DFT results

TPSSh gives hexaiodobenzene (C6I6) (biaxially strained by -0.75% in the (001) plane) a computed smallest direct gap of 1.964 eV.

PET-MAD-S 1.6 (machine-learned potential) gives ZnAuAgSiSe4 (I-4, #82) a formation energy of -0.4 eV/atom.

DFT-PBEsol gives Al3Cu8CoTi4 (P4/mmm, #123) (biaxially strained by -1.6% in the (001) plane) a lattice constant a of 2.828 Å, a lattice constant c of 26.03 Å, a density of 6.696 g/cm³, a mean distance to the nearest neighbour of 2.538 Å, a shortest distance from Ti to its first shell of neighbours of 2.631 Å and a longest distance from Ti to its first shell of neighbours of 3.310 Å.

hybrid DFT (HSE06) gives SnPbO3 (C2/m, #12) (biaxially strained by +1.5% in the (001) plane) a computed smallest direct gap of 3.229 eV. As measured, unstrained SnPbO3 (Fd-3m) has a band gap of 2.8 eV (powder, UV-vis diffuse reflectance).